BN in #187
functional: GFN1-xTB (tight binding)
shear modulus (VRH average): 78.57 GPa
Hill-averaged Young's modulus: 195.0 GPa
second-order elastic constant C11: 836.8 GPa
second-order elastic constant C12: 238.6 GPa
second-order elastic constant C13: 0.99 GPa
second-order elastic constant C33: 10.41 GPa
observed: BN (cubic, F-43m): shear modulus 405 GPa (polycrystal, 298 K, binderless sintered, grain size 2-12 um); BN (α, P63/mmc): Young's modulus 84.83 GPa (ceramic, 298 K, hot-pressed, parallel to pressing direction)

Ni5CoFeMn in #47
functional: SevenNet-0 (machine-learned potential)
shear modulus (VRH average): 57.84 GPa
Hill-averaged Young's modulus: 154.1 GPa
ν_H: 0.332
v_L (polycrystal): 5.157 km/s
v_t (polycrystal): 2.585 km/s
θ_D from elastic constants: 386.9 K

WMoCoB2 in Cmmm
functional: SevenNet-l3i5 (machine-learned potential)
shear modulus (VRH average): 110.2 GPa
Hill-averaged Young's modulus: 298.0 GPa

AlGaN2 in R-3m
functional: PBE
shear modulus (VRH average): 163.2 GPa
Hill-averaged Young's modulus: 396.2 GPa
second-order elastic constant C11: 513.8 GPa
second-order elastic constant C12: 114.0 GPa
second-order elastic constant C13: 65.99 GPa

Al2CaC2 in #10
functional: MACE-MPA-0 (machine-learned potential)
shear modulus (VRH average): 53.92 GPa
Hill-averaged Young's modulus: 137.8 GPa
ν_H: 0.278
v_L (polycrystal): 8.110 km/s
v_t (polycrystal): 4.496 km/s
θ_D from elastic constants: 608.7 K

Li3NO4 in #62
functional: PBE
shear modulus (VRH average): 39.52 GPa
Hill-averaged Young's modulus: 100.8 GPa
ν_H: 0.276
v_L (polycrystal): 7.518 km/s
v_t (polycrystal): 4.185 km/s

TiVCN in #123
functional: SevenNet-0 (machine-learned potential)
shear modulus (VRH average): 97.93 GPa
Hill-averaged Young's modulus: 262.2 GPa
second-order elastic constant C11: 366.4 GPa
second-order elastic constant C12: 224.0 GPa
second-order elastic constant C13: 185.9 GPa
second-order elastic constant C33: 538.2 GPa

Ge2NBr in #31
functional: LDA
shear modulus (VRH average): 23.20 GPa
Hill-averaged Young's modulus: 56.97 GPa
ν_H: 0.228

NbLiCl3 in #194
functional: SevenNet-l3i5 (machine-learned potential)
shear modulus (VRH average): 5.83 GPa
Hill-averaged Young's modulus: 16.17 GPa
second-order elastic constant C11: 42.16 GPa
second-order elastic constant C12: 30.14 GPa
second-order elastic constant C13: 12.64 GPa
second-order elastic constant C33: 28.68 GPa

Mo2W2Se5Te3 in #156
functional: PET-OMat-S+D3(BJ) (machine-learned potential)
shear modulus (VRH average): 33.86 GPa
Hill-averaged Young's modulus: 84.15 GPa
second-order elastic constant C11: 156.9 GPa
second-order elastic constant C12: 46.79 GPa
second-order elastic constant C13: 17.27 GPa
second-order elastic constant C33: 66.98 GPa

GaAlBi2 in P3m1
functional: PBE
remark: doubtful
shear modulus (VRH average): 19.47 GPa
Hill-averaged Young's modulus: 49.69 GPa
second-order elastic constant C11: 64.15 GPa
second-order elastic constant C12: 23.24 GPa
second-order elastic constant C13: 21.30 GPa
second-order elastic constant C33: 73.15 GPa

W3Ti3C2N4 in #156
functional: MACE-MPA-0 (machine-learned potential)
shear modulus (VRH average): 80.71 GPa
Hill-averaged Young's modulus: 220.7 GPa
second-order elastic constant C11: 400.2 GPa
second-order elastic constant C12: 260.6 GPa
second-order elastic constant C13: 208.8 GPa
second-order elastic constant C33: 350.2 GPa

GaInSbAs in #25
functional: PBE
shear modulus (VRH average): 26.00 GPa
Hill-averaged Young's modulus: 65.59 GPa
ν_H: 0.261
estimated Vickers hardness (empirical correlation): 3.926 GPa
v_L (polycrystal): 3.895 km/s
v_t (polycrystal): 2.214 km/s

HfGe2Si3N8 in #6
functional: MACE-MPA-0 (machine-learned potential)
remark: doubtful: the cell is unstable against strain in DFT
shear modulus (VRH average): 64.16 GPa
Hill-averaged Young's modulus: 171.1 GPa

PtIr3SiGe3 in Pm
functional: SevenNet-l3i5 (machine-learned potential)
shear modulus (VRH average): 37.65 GPa
Hill-averaged Young's modulus: 105.3 GPa

AlMn2LuAs in #107
functional: SevenNet-0 (machine-learned potential)
shear modulus (VRH average): 24.52 GPa
Hill-averaged Young's modulus: 67.57 GPa
second-order elastic constant C11: 110.0 GPa
second-order elastic constant C12: 102.1 GPa
second-order elastic constant C13: 67.29 GPa
second-order elastic constant C33: 134.7 GPa

Al2RuCo in #225
functional: MACE-MPA-0 (machine-learned potential)
shear modulus (VRH average): 124.3 GPa
Hill-averaged Young's modulus: 309.5 GPa
second-order elastic constant C11: 350.9 GPa
second-order elastic constant C12: 128.3 GPa
second-order elastic constant C44: 133.8 GPa
ν_H: 0.245

CuLiI2 in #31
functional: PET-OMAD-S (machine-learned potential)
shear modulus (VRH average): 8.84 GPa
Hill-averaged Young's modulus: 23.78 GPa

ZnHg2CdTe4 in #25
functional: Stillinger-Weber (force field)
shear modulus (VRH average): 16.98 GPa
Hill-averaged Young's modulus: 45.23 GPa
ν_H: 0.332
v_L (polycrystal): 3.105 km/s
v_t (polycrystal): 1.559 km/s
θ_D from elastic constants: 163.3 K

Sn2CuAgNi4 in #166
functional: PET-OMat-S (machine-learned potential)
shear modulus (VRH average): 23.84 GPa
Hill-averaged Young's modulus: 67.68 GPa
second-order elastic constant C11: 224.7 GPa
second-order elastic constant C12: 114.2 GPa
second-order elastic constant C13: 88.92 GPa
second-order elastic constant C33: 230.2 GPa

Ti2ZrN3 in #139
functional: PET-OMat-S (machine-learned potential)
shear modulus (VRH average): 140.0 GPa
Hill-averaged Young's modulus: 354.4 GPa
second-order elastic constant C11: 445.1 GPa
second-order elastic constant C12: 193.8 GPa
second-order elastic constant C13: 131.2 GPa
second-order elastic constant C33: 469.3 GPa

Al2ZnO4 in #227, using the ZnGa2O4 cell parameters
functional: SevenNet-l3i5 (machine-learned potential)
shear modulus (VRH average): 82.84 GPa
Hill-averaged Young's modulus: 204.0 GPa
second-order elastic constant C11: 194.4 GPa
second-order elastic constant C12: 92.62 GPa
second-order elastic constant C44: 114.8 GPa
ν_H: 0.231
observed: unstrained Al2ZnO4 (gahnite, Fd-3m): shear modulus 95.1 GPa (Voigt-Reuss-Hill average, Brillouin scattering); unstrained Al2ZnO4 (spinel, Fd-3m): Young's modulus 242 GPa (ceramic, fully dense), C11 295 GPa (single crystal, 298 K, Brillouin scattering), C12 163 GPa (single crystal, 298 K, Brillouin scattering), C44 139 GPa (single crystal, 298 K, Brillouin scattering)

cuprite Cu2O
functional: LDA
shear modulus (VRH average): 4.56 GPa
Hill-averaged Young's modulus: 13.53 GPa
second-order elastic constant C11: 156.3 GPa
second-order elastic constant C12: 141.5 GPa
second-order elastic constant C44: 3.26 GPa
observed: shear modulus 10.35 GPa (cuprite), Young's modulus 30.12 GPa (cuprite), C11 121 GPa, C12 105 GPa, C44 12.1 GPa (pulse-echo)

ZrGeO4 in #31
functional: rigid-ion Morse (force field)
shear modulus (VRH average): 120.8 GPa
Hill-averaged Young's modulus: 315.3 GPa
ν_H: 0.305
v_L (polycrystal): 8.700 km/s
v_t (polycrystal): 4.607 km/s
θ_D from elastic constants: 687.6 K

MoTiZrN3 in #156
functional: PET-OMat-S (machine-learned potential)
shear modulus (VRH average): 95.78 GPa
Hill-averaged Young's modulus: 257.0 GPa
second-order elastic constant C11: 368.4 GPa
second-order elastic constant C12: 179.3 GPa
second-order elastic constant C13: 247.2 GPa
second-order elastic constant C33: 364.1 GPa

GeHf2N4 in #11
functional: SevenNet-l3i5 (machine-learned potential)
shear modulus (VRH average): 40.44 GPa
Hill-averaged Young's modulus: 109.5 GPa
ν_H: 0.354
v_L (polycrystal): 4.811 km/s
v_t (polycrystal): 2.288 km/s
θ_D from elastic constants: 311.3 K

luzonite-type GaIn3As4 in #215
functional: r²SCAN+rVV10
shear modulus (VRH average): 32.47 GPa
Hill-averaged Young's modulus: 83.13 GPa
second-order elastic constant C11: 92.42 GPa
second-order elastic constant C12: 48.23 GPa
second-order elastic constant C44: 42.04 GPa

TiHf2C3 in #164
functional: PET-MAD-S 1.6 (machine-learned potential)
shear modulus (VRH average): 177.3 GPa
Hill-averaged Young's modulus: 420.0 GPa
second-order elastic constant C11: 458.7 GPa
second-order elastic constant C12: 107.3 GPa
second-order elastic constant C13: 107.5 GPa
second-order elastic constant C33: 433.5 GPa

SnGe in #216, under 4 GPa
functional: vdW-DF-C09
shear modulus (VRH average): 32.17 GPa
Hill-averaged Young's modulus: 83.60 GPa
second-order elastic constant C11: 98.49 GPa
second-order elastic constant C12: 54.98 GPa
second-order elastic constant C44: 41.82 GPa

2H-ZnS
functional: PET-OMat-S (machine-learned potential)
shear modulus (VRH average): 34.83 GPa
Hill-averaged Young's modulus: 90.17 GPa
second-order elastic constant C11: 122.9 GPa
second-order elastic constant C12: 54.39 GPa
second-order elastic constant C13: 41.34 GPa
second-order elastic constant C33: 138.3 GPa
observed: shear modulus 33.3 GPa (single crystal), Young's modulus 87.3 GPa (single crystal), C11 122 GPa (single crystal, ultrasonic), C12 66.3 GPa, C13 46 GPa (single crystal, ultrasonic), C33 140.8 GPa

Cd4SSe2Te in Pmm2
functional: Stillinger-Weber (force field)
shear modulus (VRH average): 28.55 GPa
Hill-averaged Young's modulus: 72.20 GPa

wurtzite SiGe
functional: GFN1-xTB (tight binding)
shear modulus (VRH average): 37.59 GPa
Hill-averaged Young's modulus: 96.75 GPa
structural energy difference relative to the Pmma form: 30.22 meV/atom
ν_H: 0.287
estimated Vickers hardness (empirical correlation): 5.676 GPa